Simulation summary

Experimentally, TaSi2 (P6422) has a = 4.773, c = 6.552 Å (CrSi2 type). When C40 TaSi2 in P6422 is calculated with DFT-r2SCAN, the unit-cell parameter a is 4.778 Å and the c is 6.553 Å.
Measurements on NiS (P63/mmc) find a = 3.43, c = 5.34 Å (NiAs type, high-temperature form). When α-NiS is calculated with r²SCAN+rVV10, the unit-cell parameter a is 3.453 Å and the c is 5.370 Å.
As measured, NbCuK2S4 (Fddd) has a = 5.585, b = 13.132, c = 23.126 Å (diffraction, on the paper's own axes). When NbCuK2S4 in Fddd is calculated with HSEsol, the unit-cell parameter a is 5.516 Å, the cell parameter along the b axis is 13.068 Å and the c is 22.919 Å.
Experimentally, TbScO3 (Pnma) has a = 5.729, b = 7.917, c = 5.465 Å (diffraction, on the paper's own axes). When TbScO3 in Pnma is calculated with r²SCANh, the unit-cell parameter a is 5.715 Å, the cell parameter along the b axis is 7.902 Å and the c is 5.426 Å.
We ran r²SCAN0 on YTe3 in Cmcm and found that its unit-cell parameter a is 4.297 Å, its cell parameter along the b axis is 26.103 Å and its c is 4.319 Å.
Measurements on MgBr2 (P-3m1) find a = 3.81, c = 6.26 Å (CdI2 type). We ran DFT-HSE06 on MgBr2 in P-3m1 and found that its unit-cell parameter a is 3.853 Å and its c is 7.207 Å.
Measurements on CdLiP (F-43m) find a = 6.1 Å (MgAgAs type). We ran vdW-DF-cx on half-Heusler CdLiP in F-43m and found that its unit-cell parameter a is 6.072 Å.
When Ru2Ge3 (P-4c2) is measured, a = 5.709 Å (tetragonal Ru2Si3 type, x-ray diffraction). We ran r²SCAN-L on high-temperature Ru2Ge3 and found that its unit-cell parameter a is 5.764 Å and its c is 9.339 Å.
When Na2SiO3 (Cmc21) is measured, a = 10.43, b = 6.02, c = 4.81 Å (diffraction, on the paper's own axes). When Na2SiO3 in Cmc21 is calculated with DFT-PBE, the unit-cell parameter a is 10.623 Å and the cell parameter along the b axis is 6.155 Å.
We ran DFT (LDA) on Heusler SnTiRu2 in Fm-3m and found that its unit-cell parameter a is 6.175 Å.
We ran revPBE+D3 on VMg2BiO6 in Pnma and found that its unit-cell parameter a is 12.172 Å, its cell parameter along the b axis is 5.477 Å and its c is 7.940 Å.
Experiment gives NiLaC2 (Amm2) a = 3.96, b = 4.564, c = 6.203 Å (orthorhombic Amm2, powder XRD, on the paper's own axes). We ran revPBE+D3 on NiLaC2 in Amm2 and found that its unit-cell parameter a is 3.928 Å, its cell parameter along the b axis is 4.538 Å and its c is 6.080 Å.
As measured, KBr (Fm-3m) has a = 6.59 Å (rock salt, single crystal, X-ray diffraction). We ran B3LYP on rock-salt KBr and found that its unit-cell parameter a is 6.743 Å.
Measurements on SnVFe2 (Fm-3m) find a = 5.959 Å (diffraction). We ran DFT-r2SCAN on Heusler SnVFe2 and found that its unit-cell parameter a is 6.041 Å.
When PdSe2 (Pbca) is measured, a = 5.741, b = 5.866, c = 7.691 Å (powder, on the paper's own axes). When orthorhombic PdSe2 in Pbca is calculated with PBE0, the unit-cell parameter a is 5.700 Å, the cell parameter along the b axis is 5.853 Å and the c is 8.923 Å.
When B4C in Cm is calculated with HSEsol, the unit-cell parameter a is 8.707 Å, the cell parameter along the b axis is 5.563 Å, the c is 5.012 Å and the ∠(a, c) is 118.77 deg.
As measured, WFeO4 (P2/c) has a = 4.742, b = 5.716, c = 4.971 Å (single crystal, 300 K, single-crystal XRD, on the paper's own axes). We ran DFT-HSE06 on wolframite-type WFeO4 and found that its unit-cell parameter a is 4.752 Å, its cell parameter along the b axis is 5.725 Å, its c is 4.967 Å and its ∠(a, c) is 89.76 deg.
When Ba3GeS5 (Pnma) is measured, a = 12.053, b = 9.55, c = 8.598 Å (296 K, diffraction, on the paper's own axes). We ran HSE06+D3 on Ba3GeS5 in Pnma and found that its unit-cell parameter a is 11.808 Å, its cell parameter along the b axis is 9.463 Å and its c is 8.486 Å.
In the lab, Yb2Ti2O7 (Fd-3m) shows a = 10.02 Å (cubic pyrochlore, 250 K, neutron powder diffraction). When Yb2Ti2O7 in Fd-3m is calculated with DFT (LDA), the unit-cell parameter a is 9.896 Å.
As measured, V3Si (Pm-3n) has a = 4.712 Å. We ran DFT-r2SCAN on A15 V3Si and found that its unit-cell parameter a is 4.678 Å.
Experimentally, CdF2 (Fm-3m) has a = 5.388 Å (cubic). We ran DFT-r2SCAN on cubic CdF2 and found that its unit-cell parameter a is 5.388 Å.
In the lab, Os2RbO6 (Fd-3m) shows a = 10.12 Å (beta-pyrochlore). We ran RPBE on Os2RbO6 β-pyrochlore and found that its unit-cell parameter a is 10.283 Å.
Experiment gives CrTe2 (P-3m1) a = 3.79, c = 6.1 Å (1T, quoted from earlier experiment). We ran r²SCAN+rVV10 on 1T-CrTe2 in P-3m1 and found that its unit-cell parameter a is 3.837 Å and its c is 6.116 Å.
Measurements on Zr3N4 (I-43d) find a = 6.74 Å (cubic (c-Zr3N4)). We ran optB86b-vdW on c-Zr3N4 and found that its unit-cell parameter a is 6.745 Å.